Calculated properties

| Formula | Space group | Case | Theory | Remark | Result | observed |
|---|---|---|---|---|---|---|
| orthorhombic germanium monosulfide | #62 | +2.4% (100) biaxial strain, out-of-plane dimension fixed | GLLB-SC | doubtful | hole mass (harmonic mean over directions) 0.577 m_e | unstrained GeS (orthorhombic layered, Pnma): hole mass = 1.59 m_e (along b, 77 K, ARPES) |
| RuCo2Si6 | P-3m1 | - | r²SCAN | - | lattice constant a 3.771 Å; lattice constant c 9.687 Å; density 5.394 g/cm³; mean distance to the nearest neighbour 2.286 Å | - |
| Ga2In2SSe3 | #160 | biaxially strained by +1.6% in the (0001) plane | PBE+D3(BJ) | - | volume 26.5 Å³ per atom | - |
| hawleyite (cadmium sulphide) | - | - | GGA-PBE | - | energy relative to the wurtzite structure 1.03 meV/atom | - |
| NaCsGeF6 | F-43m | - | GGA-PBE | - | energy of formation -2.68 eV per atom | - |
| cubic perovskite cesium lead tribromide | - | uniaxially strained by +1.5% along [110] | GGA-PBEsol | without LO-TO splitting | top optical phonon 103 cm⁻¹ | - |
| IrTi3Si4 | #6 | uniaxially strained by -1.5% along [100] | r²SCAN | - | longest distance from Si to its first shell of neighbours 2.711 Å; mean transverse strain 0.487 % | - |
| WSSe | #164 | uniaxial [1-100] strain of +2.4%, laterally clamped | PBE+D3(BJ) | - | energy relative to the unstrained cell 6.874 meV/atom; uniaxial stress, positive in tension 5.027 GPa | - |
| ordered W0.5Mo0.5Te2 | - | two-dimensional (2D) nanosheet | GGA-PBE | - | ionization potential 4.70 eV | - |
| cubic CaTiO3 | Pm-3m | started as Cmmm | TPSS | doubtful: it includes the strain energy of another functional's geometry | energy of formation -3.16 eV per atom | CaTiO3 (Pnma): formation enthalpy = -1660 kJ/mol (298 K) |
| VMgLiO4 | #63 | - | PBE+U | - | volume 11.2 Å³ per atom | volume = 10.80 Å³/atom (293 K, diffraction) |
| Zr5WN6 | C2/m | - | MACE-MPA-0 (machine-learned potential) | - | lowest optical phonon at the zone centre (negative if imaginary) -66.72 cm⁻¹ | - |
| Rh2O3 | R-3c | +1% biaxial strain in the (0001) plane | HSE | - | theoretical band gap 2.38 eV | unstrained Rh2O3 (corundum, R-3c): optical gap = 1.22 eV (298 K, indirect, reflectance) |
| TiSiO4 | R-3m | on the lattice of HfSiO4 | GGA-PBE | - | theoretical band gap 2.48 eV | - |
| ordered Ga0.5Al0.5N | #156 | +3% (0001) biaxial strain, out-of-plane dimension fixed | revPBE+D3(BJ) | - | mean electron mass 0.22 electron masses | - |
| ordered Sc0.75In0.25N | #12 | at 6 gigapascals | SevenNet-l3i5 (machine-learned potential) | - | volume 11.6 Å³ per atom | - |
| AgEuO2 | #166 | - | SevenNet-l3i5 (machine-learned potential) | - | volume 18.2 Å³ per atom | - |
| AlGa5P2As4 | #146 | - | HSE06@PBE | - | theoretical smallest direct gap 1.609 eV | - |
| Cd2HgS2Se | P3m1 | - | GGA-PBE | - | shear modulus (Hill average) 15.82 GPa; Young's modulus (Hill average) 42.92 GPa; elastic constant C11 75.82 GPa; elastic constant C12 38.94 GPa; elastic constant C13 34.33 GPa; elastic constant C33 81.93 GPa | - |
| Pt7GeSi | #156 | - | MACE-MPA-0 (machine-learned potential) | - | volume 15.8 Å³ per atom | - |
| PdPtSe2S2 | - | two-dimensional (2D) nanosheet | GGA-PBEsol | - | theoretical band gap 1.13 eV | - |
| Bi2SbS3 | #156 | - | HSE | - | theoretical band gap 0.00 eV | - |
| ordered Ge0.25Si0.75O2 | #71 | - | rev-vdW-DF2 | - | hole mass (harmonic mean over directions) 1.275 m_e | - |
| ordered Sc0.5In0.5N | #166 | - | GGA-PBE | - | hole mass (harmonic mean over directions) 0.422 m_e; shear modulus (Hill average) 100.3 GPa; Young's modulus (Hill average) 253.5 GPa; elastic constant C11 357.0 GPa; elastic constant C12 103.6 GPa | - |
| Ni2AsBr | #187 | at 5 gigapascals | GGA-PBEsol | - | change in volume -4.831 % | - |
| ordered ZnS0.5Se0.5 | #115 | biaxially strained by -1.6% in the (001) plane | MS2 | - | theoretical smallest direct gap 2.010 eV | - |
| ellisite (Tl3AsS3) | - | - | r²SCAN | - | volume 27.6 Å³ per atom | volume = 26.41 Å³/atom (diffraction) |
| Ag2ReCl6 | #148 | biaxially strained by -2.4% in the (0001) plane | rev-vdW-DF2 | - | net moment 0.33 μB per atom | - |
| β-silicon nitride | #176 | biaxially strained by +0.75% in the (0001) plane | GGA-PBE | - | strain normal to the (0001) plane -0.286 % | - |
| GaAs (gallium(III) arsenide) | - | biaxially strained by +3% in the (001) plane | optB88-vdW | - | energy relative to the unstrained cell 12.23 meV/atom; mean in-plane stress, positive in tension 2.754 GPa | - |
| Fe2MoB4 | #71 | +2.25% (100) biaxial strain, out-of-plane dimension fixed | LDA | - | density of states within about 0.2 eV of the Fermi level 0.569 states/eV per atom; spin polarisation near the Fermi level -59.80 %; largest spin moment on one atom 0.744 μB | - |
| ordered In0.75Ga0.25Se | #156 | uniaxially strained by -1.5% along [1-100] | PBE+D3(BJ) | - | volume 28.0 Å³ per atom | - |